First-principles data

| formula | symmetry | functional | result | experimental value |
|---|---|---|---|---|
| C2 N2 Ni1 | #42 | r2SCAN | density 2.26 g/cm³; energy above competing phases 299 meV/atom; cohesive energy 5.60 eV/atom | C2 N2 Ni1 (tetragonal): density = 2.393 g/cm³ |
| Al1 Cu4 Li2 Si1 | #123 | r2SCAN, harmonic | lowest optical phonon at Γ (negative if imaginary) by r2SCAN 94 cm⁻¹; highest phonon at Γ without the LO shift by r2SCAN 457 cm⁻¹; lowest phonon among the waves that double the cell (negative if imaginary) by r2SCAN 74 cm⁻¹; most imaginary phonon (negative, or 0 if there is none) by r2SCAN 0 cm⁻¹; top of the phonon spectrum by r2SCAN 460 cm⁻¹; mean phonon frequency by r2SCAN 242 cm⁻¹ | - |
| Co3 O4 | #65 | r2SCAN+U | volume 9.8 Å³/atom | Co3 O4 (Fd-3m): volume = 9.37 Å³/atom (diffraction) |
| Hg2 O7 Ru2 | #227 | r2SCAN | volume 12.2 Å³/atom | volume = 12.06 Å³/atom (293 K, diffraction) |
| MnFeO2(OH)2 | Fdd2 | r2SCAN+U | largest atomic moment 3.90 μB; magnetisation 0.17 T; lead of parallel spins over the best other order -124.8 meV per magnetic atom | - |
| Ac1 I2 La1 Se2 | #166 | HSEsol | volume 39.2 Å³/atom | - |
| Er1 Li2 Sm1 Te4 | #166 | optB86b-vdW | formation energy -1.31 eV/atom | - |
| P1 Rb1 Zn1 | #194 | LAK | magnetic moment 0.00 μB/atom | - |
| Fe3O4Br | Cc | PBE | density 3.01 g/cm³; cohesive energy 4.66 eV/atom | - |
| Fe1 Mn1 Ni2 | #225 | r2SCAN | formation energy -0.10 eV/atom | - |
| Bi2O3 | C2/c | PBE | density 8.87 g/cm³; cohesive energy 4.04 eV/atom | Bi2O3 (P21/c): cohesive energy = 1735.6 kJ/mol (298.15 K, enthalpy of atomisation at 298 K); Bi2O3 (α (bismite), P21/c): density = 9.371 g/cm³ (298 K, X-ray density) |
| Heusler Rh₂MnSn | - | r2SCAN+rVV10 | magnetic moment 1.25 μB/atom | saturation moment per atom = 0.775 μB (Heusler, 5 K) |
| Bi2 Hf3 Lu2 S12 | #1 | HSE06 | calculated band gap 2.24 eV | - |
| Be1 Te1 | #216 | r2SCAN+rVV10 | formation energy -0.46 eV/atom | - |
| MnVO₃-I | - | r2SCAN | density 4.93 g/cm³; energy above competing phases 4 meV/atom | - |
| K2 Mn3 O4 | #70 | r2SCAN | density 3.90 g/cm³; energy above competing phases 60 meV/atom; cohesive energy 4.25 eV/atom | - |